CaFeO2 in I41/amd by r2SCAN+U (remark: the magnetic order is undecided) -> largest atomic moment 3.40 μB, magnetisation 0.97 T, lead of parallel spins over the best other order 0.0 meV per magnetic atom
Tl2Ag2HfSe4 in P42/nnm by hybrid DFT (HSE06) -> theoretical band gap 1.9 eV
NaReO3 in Fd-3m by DFT (r2SCAN) -> volume 13 Å³/atom
rock-salt SrSe in Fm-3m by DFT (PBE) -> volume 31 Å³/atom; vs experimental value: volume = 30.23 Å³/atom (diffraction)
alpha-LiAlO2 in R-3m by r2SCAN+rVV10 -> energy of formation -3.0 eV/atom; vs experimental value: LiAlO2 (γ, P41212): formation enthalpy = -1188.7 kJ/mol (298.15 K, solution calorimetry)
ReFeB in Pnma, non-spin-polarized by DFT (r2SCAN) -> density 14.25 g/cm³, cohesive energy 6.23 eV/atom, states at Fermi level 0.54 per eV per atom
MgVO3 in P-1 by DFT (r2SCAN) -> theoretical band gap 0.8 eV
Li2V2O5(SO4) in Fmm2, no spin by r2SCAN+U -> theoretical least direct gap 1.83 eV
CoFeF7 in P-1 by DFT (r2SCAN) -> energy of formation -2.2 eV/atom
RbMg2Zn2As3 in R-3m by DFT (r2SCAN) -> volume 24 Å³/atom
K2RuTaO6 in P4/mmm by DFT (r2SCAN) -> lead of parallel spins over the best other order -278 meV per magnetic atom
ZrSb in Cmcm by DFT (r2SCAN) -> net moment 0.1 μB/atom
LiC2N3 in Cmc21 by hybrid DFT (HSE06) -> theoretical band gap 6.2 eV
CeThN2 in P4/nmm by DFT (r2SCAN) -> volume 17 Å³/atom
CsInBr4 in P4/n by hybrid DFT (HSE06) -> theoretical band gap 4.0 eV
Sc3Ti2AlGe2 in Cmcm by DFT (PBE) -> energy of formation -0.6 eV/atom
Ba2MgCd3Bi4 in P-4m2 by DFT (PBE) -> density 7.35 g/cm³, energy above competing phases 15 meV/atom, cohesive energy 2.24 eV/atom, states at Fermi level 0.114 per eV per atom
KAs4O6I in P6/mmm by DFT (PBE) -> energy of formation -1.3 eV/atom
UAuBi2 in P4/nmm by DFT (r2SCAN) -> volume 27 Å³/atom
Ba2BC2 in I4/mmm by DFT (PBE) -> volume 21 Å³/atom
gamma-MnSe by DFT (r2SCAN) -> energy of formation -0.9 eV/atom; vs experimental value: MnSe (Fm-3m): formation enthalpy = -154.81 kJ/mol
TiTaTe4 in P2/c by r2SCAN+rVV10 -> volume 27 Å³/atom
YF2 in Fm-3m by DFT (PBE) -> largest atomic moment 0.22 μB, magnetisation 0.23 T, size of the spin polarisation at Fermi level 22 %, lead of parallel spins over the best other order 43 meV per magnetic atom
SnSbAs2 in R3m by DFT (r2SCAN) -> net moment 0.0 μB/atom